DFT results

wurtzite GaAs | PBE+D3 | volume 23.2 Å³ per atom [expt.: GaAs (F-43m): volume 22.59 Å³/atom (diffraction)]
Mg2Co3Ni3C2 (P-4m2), +3% biaxial strain in the (001) plane | MACE-MPA-0 (machine-learned potential) | energy relative to the unstrained cell 18.37 meV/atom | mean in-plane stress, positive in tension 8.437 GPa
IrTiSi2 (Pmn21, orthorhombic) | DFT-PBEsol (remark: doubtful: it includes the strain energy of another functional's geometry) | energy of formation -0.62 eV per atom
BaPbHf2O6 (P4/mmm, tetragonal) | PBE0@PBE | calculated band gap 5.71 eV
PtPdNi2Si4 (Pm, monoclinic), +2% biaxial strain parallel to (001) | DFT-PBE | density of states within about 0.2 eV of the Fermi level 0.276 states/eV per atom | energy relative to the unstrained cell 7.682 meV/atom | mean in-plane stress, positive in tension 4.476 GPa
ordered AlP0.75As0.25 (R3m, rhombohedral), +4.5% shear, axes [1-100] and [0001] | DFT-PBE | calculated smallest direct gap 2.041 eV
SiO2 (C2, monoclinic), -1.5% biaxial strain parallel to (001) | PET-OMat-S+D3(BJ) (machine-learned potential) | volume 16.8 Å³ per atom [expt.: unstrained SiO2 (P3121): volume 12.58 Å³/atom (diffraction)]
K2MnHgF6 (I4/mmm) | PBE+U | largest spin moment on one atom 4.620 μB
VReS2Se2, sheet | WC | calculated smallest direct gap 1.315 eV
NaLiNb2O6 (R3), +0.75% shear strain between [0001] and [11-20] | DFT-PBE | mean electron mass 1.27 electron masses
ordered Mg0.625Cd0.375Te (P222, orthorhombic) | HSE06@PBE | calculated smallest direct gap 2.472 eV
ZrSiC2 (P63mc) | HSE06@PBE | calculated smallest direct gap 1.347 eV
W2MoO9 (P4/mmm, tetragonal) | DFT (LDA) (remark: doubtful) | density of states within about 0.4 eV of the Fermi level 0.123 states/eV per atom
ordered InP0.5As0.5 (F-43m, cubic) | PET-OMAD-S (machine-learned potential) | shear modulus (Hill average) 28.20 GPa | Young's modulus (Hill average) 72.93 GPa | highest zone-centre vibration of the computed cell 312.3 cm⁻¹ | energy relative to the R3m order 0.004 meV/atom | Poisson's ratio (Hill average) 0.293 | Vickers hardness (empirical estimate) 4.258 GPa
Ba2FeTaO6 (P4/mmm, tetragonal), -2% biaxial strain parallel to (001) | PET-OMat-S (machine-learned potential) (remark: not the ground state) | energy relative to the unstrained cell 11.23 meV/atom | mean in-plane stress, positive in tension -6.726 GPa
MoSi2-type AlAu2 | SevenNet-l3i5 (machine-learned potential) | volume 16.9 Å³ per atom